{"formula": "Cr2FeS4", "sg": "Fd-3m, cubic", "xc": "GGA-PBEsol", "remark": "not the ground state", "lattice parameter along the a axis [Å]": 9.718, "ρ_calc [g/cm³]": 4.170, "nearest-neighbor distance averaged over all atoms [Å]": 2.256, "measured": "a = 9.966 Å (daubreeite, spinel type, 298 K, X-ray diffraction), density = 3.81 g/cm³ (daubréelite, measured density, natural mineral)"}
{"formula": "AlSe", "case": "freestanding sheet", "xc": "r²SCAN", "lattice parameter along the a axis [Å]": 3.754, "nearest-neighbor distance averaged over all atoms [Å]": 2.449, "distance between the outermost atomic planes [Å]": 4.858, "min. Se–1NN distance [Å]": 2.449, "maximum first-shell bond length around selenium [Å]": 2.449}
{"formula": "Co4Ir2MoTa", "sg": "Cmmm, orthorhombic", "xc": "GGA-PBEsol", "lattice parameter along the a axis [Å]": 7.280, "length of lattice vector b [Å]": 7.400, "lattice parameter c [Å]": 3.694, "ρ_calc [g/cm³]": 14.97, "nearest-neighbor distance averaged over all atoms [Å]": 2.573}
{"formula": "Cu2FePd", "sg": "I-4m2, tetragonal", "case": "parallel magnetic moments", "xc": "GGA-PBEsol", "lattice parameter along the a axis [Å]": 3.655, "lattice parameter c [Å]": 7.372, "ρ_calc [g/cm³]": 9.755, "nearest-neighbor distance averaged over all atoms [Å]": 2.585}
{"formula": "C4H5F3O3", "sg": "P-1, triclinic", "case": "under 3 GPa", "xc": "HSE06+D3", "lattice parameter along the a axis [Å]": 5.703, "length of lattice vector b [Å]": 5.690, "lattice parameter c [Å]": 8.959, "ρ_calc [g/cm³]": 2.080, "nearest-neighbor distance averaged over all atoms [Å]": 1.168, "min. C–1NN distance [Å]": 1.083, "measured": "C4H5F3O3 (P-1): a = 5.863, b = 5.987, c = 9.609 Å (single crystal, 100 K, single-crystal X-ray diffraction, on the paper's own axes)"}
{"formula": "Al6Cu3Pt", "sg": "P3m1, trigonal", "case": "ε_biax = -1.2% in the (0001) plane", "xc": "r²SCAN", "lattice parameter along the a axis [Å]": 4.107, "lattice parameter c [Å]": 10.06, "ρ_calc [g/cm³]": 6.186, "nearest-neighbor distance averaged over all atoms [Å]": 2.464, "min. Al–1NN distance [Å]": 2.423, "maximum first-shell bond length around aluminum [Å]": 2.994}
{"formula": "high-temperature hexagonal Al2BaO4", "case": "[0001] axis strained uniaxially by +2.4%", "xc": "HSE", "lattice parameter along the a axis [Å]": 5.181, "lattice parameter c [Å]": 9.101, "ρ_calc [g/cm³]": 4.007, "nearest-neighbor distance averaged over all atoms [Å]": 1.921, "min. Ba–1NN distance [Å]": 2.923, "maximum first-shell bond length around barium [Å]": 2.991, "measured": "unstrained Al2BaO4 (P63): density = 3.99 g/cm³; unstrained Al2BaO4 (P6322): a = 5.224, c = 8.795 Å"}
{"formula": "Co4FePt", "sg": "Pmm2, orthorhombic", "xc": "GGA-PBEsol", "lattice parameter along the a axis [Å]": 2.569, "length of lattice vector b [Å]": 3.480, "lattice parameter c [Å]": 7.682, "ρ_calc [g/cm³]": 11.77, "nearest-neighbor distance averaged over all atoms [Å]": 2.423}
{"formula": "FeAl5", "sg": "P-62m", "case": "spins alternating (0001) planes", "xc": "GGA-PBEsol", "lattice parameter along the a axis [Å]": 4.712, "lattice parameter c [Å]": 4.422, "ρ_calc [g/cm³]": 3.725, "nearest-neighbor distance averaged over all atoms [Å]": 2.638}
{"formula": "Cs2F4InK", "sg": "Cm, monoclinic", "xc": "r²SCAN", "lattice parameter along the a axis [Å]": 8.144, "length of lattice vector b [Å]": 8.567, "lattice parameter c [Å]": 5.711, "ρ_calc [g/cm³]": 4.131, "nearest-neighbor distance averaged over all atoms [Å]": 2.538, "β angle of the conventional unit cell [degrees]": 90.18}
{"formula": "AlIr2Nb", "sg": "Fm-3m, cubic", "xc": "r²SCAN", "lattice parameter along the a axis [Å]": 6.250, "ρ_calc [g/cm³]": 13.72, "nearest-neighbor distance averaged over all atoms [Å]": 2.707}
{"formula": "Cu2Se3Si", "sg": "P2_1/c, monoclinic", "case": "ε_biax = +1.5% in the (001) plane", "xc": "GGA-PBEsol", "lattice parameter along the a axis [Å]": 6.433, "length of lattice vector b [Å]": 6.518, "lattice parameter c [Å]": 13.28, "ρ_calc [g/cm³]": 5.322, "nearest-neighbor distance averaged over all atoms [Å]": 2.336, "min. Si–1NN distance [Å]": 2.256, "measured": "unstrained Cu2Se3Si (β, monoclinic, Cc): density = 5.237 g/cm³ (X-ray density)"}
{"formula": "La4NiPt3Sn2", "sg": "Cm", "case": "+2% biaxial strain in the (010) plane", "xc": "r²SCAN", "lattice parameter along the a axis [Å]": 8.795, "length of lattice vector b [Å]": 7.538, "lattice parameter c [Å]": 7.865, "ρ_calc [g/cm³]": 9.531, "nearest-neighbor distance averaged over all atoms [Å]": 2.857, "min. Sn–1NN distance [Å]": 2.733}
{"formula": "Ni3Ti-type Pt3Ti", "xc": "r²SCAN", "lattice parameter along the a axis [Å]": 5.556, "lattice parameter c [Å]": 9.047, "ρ_calc [g/cm³]": 17.39, "nearest-neighbor distance averaged over all atoms [Å]": 2.773, "min. Pt–1NN distance [Å]": 2.772, "maximum first-shell bond length around platinum [Å]": 2.780, "measured": "a = 5.52, c = 9.019 Å (D0_24)"}
{"formula": "TaSn2", "sg": "Fddd", "xc": "r²SCAN", "lattice parameter along the a axis [Å]": 5.680, "length of lattice vector b [Å]": 9.809, "lattice parameter c [Å]": 19.26, "ρ_calc [g/cm³]": 10.36, "nearest-neighbor distance averaged over all atoms [Å]": 2.882, "shortest interatomic distance involving Sn [Å]": 2.869, "measured": "a = 5.628, b = 9.801, c = 19.177 Å (diffraction, on the paper's own axes)"}
{"formula": "Al3AsInP2Sb", "sg": "Cm, monoclinic", "xc": "HSE", "lattice parameter along the a axis [Å]": 13.53, "length of lattice vector b [Å]": 4.098, "lattice parameter c [Å]": 7.118, "ρ_calc [g/cm³]": 3.884, "nearest-neighbor distance averaged over all atoms [Å]": 2.434, "β angle of the conventional unit cell [degrees]": 99.98}
{"formula": "NiReSn", "sg": "P-43m, cubic", "xc": "r²SCAN", "lattice parameter along the a axis [Å]": 5.862, "ρ_calc [g/cm³]": 11.99, "nearest-neighbor distance averaged over all atoms [Å]": 2.523, "min. Ni–1NN distance [Å]": 2.491, "maximum first-shell bond length around nickel [Å]": 2.586}
{"formula": "As2BaMnNi", "sg": "I-4m2, tetragonal", "case": "parallel magnetic moments", "xc": "GGA-PBEsol", "lattice parameter along the a axis [Å]": 3.974, "lattice parameter c [Å]": 12.60, "ρ_calc [g/cm³]": 6.691, "nearest-neighbor distance averaged over all atoms [Å]": 2.571}
{"formula": "ScPtAuCu", "sg": "Pmmm", "xc": "r²SCAN", "remark": "doubtful", "lattice parameter along the a axis [Å]": 3.897, "lattice parameter c [Å]": 4.148}
{"formula": "In3Ru", "sg": "P4_2/mnm, tetragonal", "case": "ε_biax = +2% in the (110) plane", "xc": "HSE", "lattice parameter along the a axis [Å]": 7.036, "lattice parameter c [Å]": 7.411, "ρ_calc [g/cm³]": 8.071, "nearest-neighbor distance averaged over all atoms [Å]": 2.685, "min. Ru–1NN distance [Å]": 2.626, "maximum first-shell bond length around ruthenium [Å]": 3.147, "measured": "unstrained In3Ru (P42/mnm): a = 7.003, c = 7.247 Å (diffraction)"}
{"formula": "Zr2SiC", "sg": "P63/mmc", "xc": "r²SCAN", "lattice parameter along the a axis [Å]": 3.325, "lattice parameter c [Å]": 13.56, "ρ_calc [g/cm³]": 5.694, "nearest-neighbor distance averaged over all atoms [Å]": 2.446, "min. C–1NN distance [Å]": 2.313, "maximum first-shell bond length around carbon [Å]": 2.313}
{"formula": "KRbU2O6", "sg": "Fm-3m", "case": "+1% uniaxial strain along [111]", "xc": "GGA-PBEsol", "lattice parameter along the a axis [Å]": 8.603, "ρ_calc [g/cm³]": 7.267, "nearest-neighbor distance averaged over all atoms [Å]": 2.326, "min. Rb–1NN distance [Å]": 3.028, "maximum first-shell bond length around rubidium [Å]": 3.055, "⟨ε_⊥⟩ [%]": -0.336}
{"formula": "F6HgRb2", "sg": "Fm-3m, cubic", "xc": "r²SCAN", "lattice parameter along the a axis [Å]": 8.611, "ρ_calc [g/cm³]": 5.050, "nearest-neighbor distance averaged over all atoms [Å]": 2.305, "min. Hg–1NN distance [Å]": 2.093, "maximum first-shell bond length around mercury [Å]": 2.093}
{"formula": "HfTiP", "sg": "P-62m", "case": "-1% uniaxial strain along [11-20]", "xc": "r²SCAN", "lattice parameter along the a axis [Å]": 6.765, "lattice parameter c [Å]": 3.629, "ρ_calc [g/cm³]": 8.967, "nearest-neighbor distance averaged over all atoms [Å]": 2.577, "min. Hf–1NN distance [Å]": 2.724, "maximum first-shell bond length around hafnium [Å]": 3.029}